DFT results

cubic PbZrO3 (Pm-3m) was studied in CHGNet 0.3.0 (machine-learned potential), where its atomic volume equals 14.9 A^3/atom. Experiment gives PbZrO3 (Pbam) a volume of 14.25 Å³/atom (300 K, diffraction). niobium nitride (Fm-3m, No. 225) was studied in PBEsol, where its atomic volume equals 10.4 A^3/atom. In experiments on it, the volume is 10.52 Å³/atom (diffraction). La3AlO6 (P3m1) was studied in MACE-MPA-0 (machine-learned potential), where its atomic volume equals 14.7 A^3/atom. Within PBEsol, SiGe5P8 (Pm, No. 6) is found to have an atomic volume of 22.2 A^3/atom. Within PBE, Sn4Se3S (Pm-3m, No. 221) ((111) plane strained biaxially by +1.2%) is found to have an atomic volume of 27.4 A^3/atom. iron trigallide (P4_2/mnm, No. 136) was studied in PBEsol, where its atomic volume equals 15.6 A^3/atom. When it is measured, the volume is 16.12 Å³/atom (diffraction). α-silicon nitride (P31c, No. 159) was studied in PET-MAD-S 1.6 (machine-learned potential), where its atomic volume equals 10.4 A^3/atom. As measured, it has a volume of 10.49 Å³/atom (diffraction). Within MACE-MPA-0 (machine-learned potential), mercuric oxide (R3m, No. 160) is found to have an atomic volume of 18.7 A^3/atom. In the lab, HgO (Imm2) shows a volume of 16.13 Å³/atom (diffraction). Within r²SCAN, MgLiF3 (Pm-3m, No. 221) is found to have an atomic volume of 11.4 A^3/atom. Within PBE, YIn3N4 (R-3m) is found to have an atomic volume of 13.7 A^3/atom. Within SevenNet-l3i5 (machine-learned potential), PtNi3Si4 (Pm, No. 6) ((001) plane strained biaxially by +1.5%) is found to have an atomic volume of 13.1 A^3/atom. Within PBEsol, CoNiSi4 (P4/nmm, No. 129) is found to have an atomic volume of 12.7 A^3/atom. Ta3W2Cr3N4 (P4mm, No. 99) was studied in PBE, where its atomic volume equals 11.5 A^3/atom. manganese orthotellurate (R-3, No. 148) was studied in CHGNet 0.3.0 (machine-learned potential) (remark: not the ground state), where its atomic volume equals 12.6 A^3/atom. In the lab, Mn3TeO6 (R-3) shows a volume of 12.11 Å³/atom (293 K, diffraction). Within r²SCAN, TaNb2W4Al (P4/mmm, No. 123) ((110) plane strained biaxially by +3.6%) is found to have an atomic volume of 17.1 A^3/atom. Within PET-OMat-S (machine-learned potential), WSiC2 (P3m1, No. 156) (ordered P3m1 structure with 38% unlike-atom pairs) is found to have an atomic volume of 11.7 A^3/atom.